Ba2MgCu3Sb2P2 (Pm), 2 + 2 superlattice by DFT-r2SCAN (remark: doubtful: this method may have relaxed the cell to another structure than the given one) -> density of states within about 0.4 eV of the Fermi level 0.223 states/eV per atom
TiPdNiAl (F-43m, no. 216) by DFT-r2SCAN -> density of states within about 0.4 eV of the Fermi level 0.730 states/eV per atom
Ta2NiIrP2 (P21/m), 4 + 4 superlattice by DFT-r2SCAN -> density of states within about 0.4 eV of the Fermi level 0.415 states/eV per atom
Zr3GaN (Cmcm, no. 63) by mTASK -> density of states within about 0.4 eV of the Fermi level 0.471 states/eV per atom
HfCu3 (Pm-3m) by vdW-DF-cx -> density of states within about 0.4 eV of the Fermi level 0.994 states/eV per atom
SrNiRuSiGe (Imm2, no. 44), (3+3) SL by DFT-PBEsol -> density of states within about 0.4 eV of the Fermi level 0.453 states/eV per atom
rocksalt indium(III) arsenide by DFT (LDA) -> density of states within about 0.4 eV of the Fermi level 0.540 states/eV per atom
TaNbFe2Ni4 (Pmma, no. 51), (2+2) SL by DFT-PBEsol -> density of states within about 0.4 eV of the Fermi level 0.785 states/eV per atom, spin polarisation near the Fermi level -48.80 %, largest spin moment on one atom 0.899 μB, magnetocrystalline anisotropy (positive for an easy axis) 0.005 meV/atom, magnetocrystalline anisotropy per volume (positive for an easy axis) 0.066 MJ/m³, orbital moment of the most magnetic element 0.037 μB
TiMgGa (P6_3/mmc, no. 194) by DFT-HSE06 -> density of states within about 0.4 eV of the Fermi level 0.386 states/eV per atom, shear modulus (Hill average) 62.28 GPa, Young's modulus (Hill average) 152.9 GPa, elastic constant C11 165.4 GPa, elastic constant C12 78.33 GPa, elastic constant C13 36.91 GPa
LaZr2Si (Cmcm, no. 63) by DFT-r2SCAN -> density of states within about 0.4 eV of the Fermi level 1.098 states/eV per atom
Pd6SnPb (R-3m), 2 + 2 superlattice by vdW-DF3-opt2 (remark: doubtful: the k-mesh, or the interpolation on it, may be too coarse) -> density of states within about 0.4 eV of the Fermi level 0.452 states/eV per atom
Ti4AlGaO2 (P-3m1), 2 + 2 superlattice by DFT-PBEsol -> density of states within about 0.4 eV of the Fermi level 0.575 states/eV per atom
Pt2Rh2CuAl3 (Pmm2, no. 25), (2+2) SL by DFT-r2SCAN -> density of states within about 0.4 eV of the Fermi level 0.273 states/eV per atom
BaPd2Ga (R-3m, no. 166) by optB86b-vdW -> density of states within about 0.4 eV of the Fermi level 0.472 states/eV per atom
HfTiCo2B6 (C2/m, no. 12), (2+2) SL by DFT-PBEsol -> density of states within about 0.4 eV of the Fermi level 0.273 states/eV per atom
Sr4CdInSi2 (Pmm2, no. 25), (1+1) SL by DFT (LDA) -> density of states within about 0.4 eV of the Fermi level 0.626 states/eV per atom
Zr2B (R-3m, no. 166) by DFT-r2SCAN -> density of states within about 0.4 eV of the Fermi level 0.604 states/eV per atom
Ta3Nb3GaPt (R3), 1 + 1 superlattice by MS2 -> density of states within about 0.4 eV of the Fermi level 1.127 states/eV per atom
Sr2Cu2AlGaN2 (P2_1/m, no. 11), (2+2) SL by mBEEF -> density of states within about 0.4 eV of the Fermi level 0.270 states/eV per atom
AgCu3Au3In (P-6m2), 1 + 1 superlattice by DFT-HSE06 (remark: doubtful: the k-mesh, or the interpolation on it, may be too coarse) -> density of states within about 0.4 eV of the Fermi level 0.201 states/eV per atom
V2Fe (I4/mmm) by DFT-PBEsol -> density of states within about 0.4 eV of the Fermi level 1.081 states/eV per atom, spin polarisation near the Fermi level 15.66 %, largest spin moment on one atom 0.391 μB, magnetocrystalline anisotropy (positive for an easy axis) -0.001 meV/atom, magnetocrystalline anisotropy per volume (positive for an easy axis) -0.013 MJ/m³, orbital moment of the most magnetic element 0.005 μB
VPt (P4/mmm) by LAK -> density of states within about 0.4 eV of the Fermi level 0.734 states/eV per atom
C15 TiCo2 (Fd-3m) by DFT-HSE06 -> density of states within about 0.4 eV of the Fermi level 0.852 states/eV per atom
AuCu2S2 (I4/mmm) by DFT-PBEsol -> density of states within about 0.4 eV of the Fermi level 0.196 states/eV per atom
Ti3NbCu2 (P4/mmm) by DFT-PBEsol -> density of states within about 0.4 eV of the Fermi level 1.315 states/eV per atom, elastic constant C11 149.2 GPa, elastic constant C12 155.6 GPa, elastic constant C13 123.6 GPa, elastic constant C33 146.1 GPa, elastic constant C44 60.67 GPa
In2Au4BiSb (Amm2, no. 38), (1+1) SL by r2SCAN+D4 -> density of states within about 0.4 eV of the Fermi level 0.369 states/eV per atom
Zr4Co4NiPd (Pmmn, no. 59), (2+2) SL by DFT-r2SCAN -> density of states within about 0.4 eV of the Fermi level 0.967 states/eV per atom
Nb6InSn (Pm-3), 1 + 1 superlattice by WC (remark: doubtful: the average over energy may be far from the value at the Fermi level itself, and can even change the other way) -> density of states within about 0.4 eV of the Fermi level 1.273 states/eV per atom
CoPd3 (P63/mmc) by DFT-PBEsol -> density of states within about 0.4 eV of the Fermi level 1.381 states/eV per atom, spin polarisation near the Fermi level -61.79 %, largest spin moment on one atom 2.121 μB; vs lab value: CoPd3 (alloy, Fm-3m): ordered moment 2 μB (for Co, neutron diffuse scattering)
TiPtGeSi (Pm, no. 6) by DFT-PBEsol -> density of states within about 0.4 eV of the Fermi level 0.565 states/eV per atom
Ti5Cr (P-62m, no. 189) by DFT (LDA) -> density of states within about 0.4 eV of the Fermi level 1.637 states/eV per atom, spin polarisation near the Fermi level 12.68 %, largest spin moment on one atom 1.621 μB
Mn3Co (P-6m2, no. 187) by DFT-r2SCAN -> density of states within about 0.4 eV of the Fermi level 1.199 states/eV per atom